At the DFT (r2SCAN) level, orthorhombic SrSn4 (Imma, orthorhombic) shows an atomic volume of 29.0 Å³ per atom. Measurements on SrSn4 (Cmcm) find a volume of 28.32 Å³/atom (293 K, diffraction).
At the DFT (r2SCAN) level, hexagonal Mg4NiIrIn2 (P-6m2, hexagonal) shows an atomic volume of 18.9 Å³ per atom.
According to DFT (r2SCAN), tetragonal dinickel silicide (P4/nmm, tetragonal) has an atomic volume of 11.2 Å³ per atom. Experimentally, Ni2Si (P63/mmc) has a volume of 10.22 Å³/atom (diffraction).
At the r2SCAN+rVV10 level, CsPH (P1) shows an atomic volume of 31.3 Å³ per atom.
According to DFT (r2SCAN), Ti2Nb5Rh (Pbam) has an atomic volume of 17.1 Å³ per atom.
At the r2SCAN+U level, CuMg14FeO16 (P4/mmm) shows an atomic volume of 9.4 Å³ per atom.
According to r2SCAN+rVV10, tetragonal Mg2InBi2 (P4/mbm, tetragonal) has an atomic volume of 26.9 Å³ per atom.
According to DFT (r2SCAN), trigonal TiNb3Ga2N2 (P3m1, trigonal) has an atomic volume of 13.6 Å³ per atom.
According to DFT (r2SCAN), Ru6AlSi5 (Immm) has an atomic volume of 12.4 Å³ per atom.
At the DFT (r2SCAN) level, monoclinic Sc4AsPTe2 (P2/m, monoclinic) shows an atomic volume of 22.4 Å³ per atom.
At the DFT (r2SCAN) level, triclinic CrSnSe2 (P1, triclinic) shows an atomic volume of 25.1 Å³ per atom.
At the DFT (r2SCAN) level, tetragonal HfZrCuIn (P4mm, tetragonal) shows an atomic volume of 19.2 Å³ per atom.
According to r2SCAN+rVV10, trigonal LaMg5Sb4 (P-3m1, trigonal) has an atomic volume of 27.4 Å³ per atom.
According to DFT (r2SCAN), monoclinic La2Ru2In (C2/c, monoclinic) has an atomic volume of 23.9 Å³ per atom.
According to DFT (r2SCAN), rhombohedral SrCa2LaIn4 (R-3m, rhombohedral) has an atomic volume of 30.3 Å³ per atom.
At the DFT (r2SCAN) level, tetragonal Ca2Rh5Ga2Ge (P4/mbm, tetragonal) shows an atomic volume of 16.3 Å³ per atom.
According to DFT (r2SCAN), tetragonal CaRuIrGa2 (P4/nmm, tetragonal) has an atomic volume of 18.1 Å³ per atom.
At the r2SCAN+rVV10 level, monoclinic Y6AuTe3Se2 (C2/m, monoclinic) shows an atomic volume of 26.9 Å³ per atom.
According to DFT (r2SCAN), tetragonal Hf2NiPd3 (P4mm, tetragonal) has an atomic volume of 16.1 Å³ per atom.
According to DFT (r2SCAN), monoclinic Y6Si2C (P2_1/c, monoclinic) has an atomic volume of 25.1 Å³ per atom.
At the DFT (r2SCAN) level, orthorhombic YSc2NpO8 (Cmmm, orthorhombic) shows an atomic volume of 13.3 Å³ per atom.
According to DFT (r2SCAN), tetragonal PrPtSi (I4_1md, tetragonal) has an atomic volume of 21.7 Å³ per atom.
According to DFT (r2SCAN), cubic NaEuB12 (Fm-3m, cubic) has an atomic volume of 10.2 Å³ per atom.
At the DFT (r2SCAN) level, Rb3Rh2O6 (R-3) shows an atomic volume of 17.5 Å³ per atom.
At the DFT (r2SCAN) level, SrBiF5 (Pbcm) shows an atomic volume of 15.4 Å³ per atom.
At the DFT (r2SCAN) level, tetragonal MgTl2Pb (P4/nmm, tetragonal) shows an atomic volume of 28.2 Å³ per atom.
At the DFT (r2SCAN) level, cubic Ta6PtAl (Pm-3, cubic) shows an atomic volume of 17.3 Å³ per atom.
According to r2SCAN+rVV10, monoclinic RuBi4Br2 (C2/m, monoclinic) has an atomic volume of 31.4 Å³ per atom.
According to DFT (r2SCAN), monoclinic PdAs4 (P2_1/c, monoclinic) has an atomic volume of 20.4 Å³ per atom.
According to DFT (r2SCAN), Zn4Al (R-3m) has an atomic volume of 14.7 Å³ per atom.
At the DFT (r2SCAN) level, hexagonal Ba2Sr3In5Sn (P-6m2, hexagonal) shows an atomic volume of 34.2 Å³ per atom.
According to DFT (r2SCAN), rhombohedral Ba6H8S (R-3, rhombohedral) has an atomic volume of 24.0 Å³ per atom.